At the r2SCAN+D3(BJ) level, BSF (Amm2, no. 38) shows a lowest zone-centre optic mode frequency (negative when imaginary) of 94.77 cm⁻¹.
According to HSE06, Hf₄AuGa (I422, no. 97) has a volume per atom of 20 Å³/atom.
According to PBEsol+DMFT, Zr₂VTiSi₄ (Pm, no. 6) has a long-time d-shell moment in the paramagnet (maximum over sites) of 0.394 μ_B, a largest instantaneous d-electron local moment of 1.935 μ_B and a quasi-particle mass in units of the bare band mass of 1.212.
At the MS1 level, Ti₂Si (P4/nmm, no. 129) shows a volume per atom of 16 Å³/atom.
According to SG4, MgBe₂SeS₂ (Cc, no. 9) ([001] axis strained uniaxially by +1.2%) (remark: without LO-TO splitting) has a highest Γ-point phonon frequency of 565 cm⁻¹.
At the r²SCAN level, Li₂Ta₂SeS₃ (P3m1, no. 156) ([11̄00] axis strained uniaxially by +0.75%) shows a calculated smallest valence-to-conduction band gap at the same k-point of 1.420 eV.
At the BEEF-vdW level, stannite Ag₂ZnSnS₄ (+1.5% (001) biaxial strain) (remark: without LO-TO splitting) shows a highest Γ-point phonon frequency of 306 cm⁻¹.
According to AK13, CdAlBiS (R3m) has a direction-averaged hole mass mh (harmonic mean) of 0.181 m_0.
At the PET-OMat-S (machine-learned potential) level, A15 Nb₃Ge ([001] axis strained uniaxially by +3%) shows a volume per atom of 17 Å³/atom. As measured, unstrained Nb3Ge (Pm-3n) has a volume of 17.25 Å³/atom (diffraction).
According to LDA, Al₄P₃Sb (Pmm2, no. 25) has a ΔEf of -0.5 eV/atom.
According to r²SCAN, Zr₂Rh₆B (Fm3̄m, no. 225) has a calculated density of 10.46 g/cm3, an avg. NN distance rNN of 2.233 angstrom, a lattice parameter a of 8.015 angstrom and an average nearest-neighbor distance at the 12-coordinate Zr site of 2.834 angstrom.
According to AM05, CuAg₄Sn (C2/m, no. 12) has a volume per atom of 17 Å³/atom.
According to PBEsol, CsCl-type RhIn has a volume per atom of 16 Å³/atom. Experimentally, it has a volume of 16.32 Å³/atom (diffraction).
At the PBEsol level, Heusler ZrPd₂Al (Fm3̄m, no. 225) (+3% (001) biaxial strain) shows a volume per atom of 16 Å³/atom.
At the LDA level, Pb2CaBiBr2Cl (P4/mmm) shows a bulk modulus K of 37 GPa.
At the r²SCAN level, SrZn₂Al₂ (I4/mmm, no. 139) shows a near-Fermi-level density of states (DOS, window half-width ≈ 0.2 eV) of 0.342 states/eV per atom, an unscreened plasma energy averaged over polarisation directions of 6.011 eV, a Drude plasma frequency for light polarized in the basal plane of 6.220 eV, a Drude ħω_p (c-axis component) of 5.571 eV, a directionally averaged resistivity–mean free path product of 12.68 10⁻¹⁶ Ω m² and a basal-plane resistivity scaling figure of merit (ρ0λ) of 11.81 10⁻¹⁶ Ω m².